NaCuZnTe2 in P3m1 by DFT-r2SCAN -> atomic volume 25.7 A^3/atom
TaNi12Ge3 in P4/mmm by DFT-r2SCAN -> atomic volume 11.3 A^3/atom
K2SbOF5 in P3_1 by r²SCAN+rVV10 -> atomic volume 15.0 A^3/atom
Ba2SrLa2Cu2Ti3O15 in Pma2 by r²SCAN+U -> atomic volume 12.2 A^3/atom
In2Te5 in Cc by HSE06+D3 -> atomic volume 32.7 A^3/atom; vs experiment: In2Te5 (C2/c): volume = 35.19 Å³/atom (diffraction)
LiBa2CaLaSi2N6 in Cc by r²SCANh -> atomic volume 15.0 A^3/atom
CuMn2GaO6 in C2/c by r²SCAN+U -> atomic volume 11.2 A^3/atom
WFePt2 in P4/mmm by DFT-r2SCAN -> atomic volume 14.5 A^3/atom
orthorhombic SrHfO3 in Pnma by DFT-HSE06 -> atomic volume 13.7 A^3/atom
CsCuHfS3 in P2_1/m by DFT-r2SCAN -> atomic volume 24.8 A^3/atom
HfAl4C4 in P-3m1 by DFT-r2SCAN -> atomic volume 11.7 A^3/atom
HgInAlTe4 in I-4 by DFT-HSE06 -> atomic volume 34.3 A^3/atom